Simulation summary

tetragonal Os4EuB4 (P4_2/n, no. 86) by DFT-r2SCAN -> bulk modulus B_0 260 GPa
orthorhombic TlRbCl2F2 (Cmcm, no. 63) by HSEsol -> calculated band gap E_g 3.59 eV
trigonal Ag3KS2 (P-3m1, no. 164) by DFT-HSE06 -> magnetic moment 0.00 μ_B/atom
tetragonal H2O (P4_2nm, no. 102), spin polarization neglected by r²SCAN+rVV10 -> ΔH_f -1.06 eV atom⁻¹ [observed: H2O (ice, P63/mmc): formation enthalpy = -70.4 kcal/mol (273 K, at 0 C, from gaseous H2 and O2)]
half-Heusler PdYSb by DFT-r2SCAN -> partial charge on palladium from Bader analysis -1.05 e
RbNaLi3Br5 (P21) by DFT-r2SCAN -> crystal density 2.88 g/cm^3, energy above the lowest-energy combination of other phases 39 meV per atom, cohesive energy E_c 3.09 eV atom⁻¹
bcc Cr by DFT-r2SCAN -> mean atomic volume 13.0 Å3/atom [observed: volume = 11.99 Å³/atom (diffraction)]
rhombohedral Be2RuFe6 (R-3, no. 148) by DFT-r2SCAN -> maximum local magnetic moment 2.58 μ_B, saturation magnetization 1.75 T, magnitude of the spin polarisation P at the Fermi energy 15 %, ferromagnetic stabilization energy relative to the lowest competing magnetic order 69.4 meV per magnetic atom
Mn8Al7Si9 (P4mm) by DFT-r2SCAN -> mean atomic volume 11.8 Å3/atom
YTiO3 (R3c) by DFT-r2SCAN -> magnetic moment 0.20 μ_B/atom [observed: YTiO3 (orthorhombic GdFeO3-type perovskite, Pnma): saturation moment per atom = 0.168 μB (single crystal, 5 K, SQUID magnetometry)]
NaMnCl3 (P6322) by r²SCAN+U -> ΔH_f -1.75 eV atom⁻¹ [observed: NaMnCl3 (R-3): formation enthalpy = -214.5 kcal/mol, or -1.86 eV/atom (298 K, solution calorimetry)]
tetragonal CsBrF4 (P4/mmm, no. 123) by DFT-HSE06 -> calculated band gap E_g 5.30 eV
MgCu (Pm-3m) by r²SCAN+rVV10 -> upper edge of the occupied d band -2.62 eV
RbKF4 (P4/nbm) by PBE0 -> magnetic moment 0.33 μ_B/atom
monoclinic Bi2Au2AgK3 (Pm, no. 6) by r²SCAN+rVV10 -> ΔH_f -0.30 eV atom⁻¹
trigonal Nb8C4Te7 (P3m1, no. 156) by DFT-PBE -> crystal density 6.67 g/cm^3, energy above the lowest-energy combination of other phases 45 meV per atom, cohesive energy E_c 5.98 eV atom⁻¹, density of states at the Fermi level 0.26 per eV per atom
LaPtCuGe2 (P4/nmm) by DFT-PBE -> calculated band gap E_g 0.00 eV
monoclinic AgNa2I4 (C2/m, no. 12) by DFT-r2SCAN -> calculated band gap E_g 1.69 eV
monoclinic BaN3Cl (P2_1/m, no. 11) by derived from G0W0 with the Bethe-Salpeter equation (from r²SCAN) -> calculated absolute deviation of the optical gap from 3.9 eV 0.66 eV
triclinic VCa3NaN4 (P-1, no. 2) by DFT-PBE -> magnetic moment 0.00 μ_B/atom
CsZnPdF5 (Imma) by r²SCAN+rVV10 -> bulk modulus B_0 50 GPa
monoclinic Cs2S2O3·H2O (C2/m, no. 12) by r²SCAN+rVV10 -> crystal density 3.72 g/cm^3, energy above the lowest-energy combination of other phases 25 meV per atom, cohesive energy E_c 3.92 eV atom⁻¹
cubic CoV (Pm-3m, no. 221) by DFT-r2SCAN -> maximum local magnetic moment 1.56 μ_B, saturation magnetization 0.95 T, magnitude of the spin polarisation P at the Fermi energy 63 %, ferromagnetic stabilization energy relative to the lowest competing magnetic order 77 meV per magnetic atom
Eu5Nb4O16(AsO4) (I41/a) by DFT-r2SCAN (remark: the magnetic order is undecided) -> magnetic moment 0.00 μ_B/atom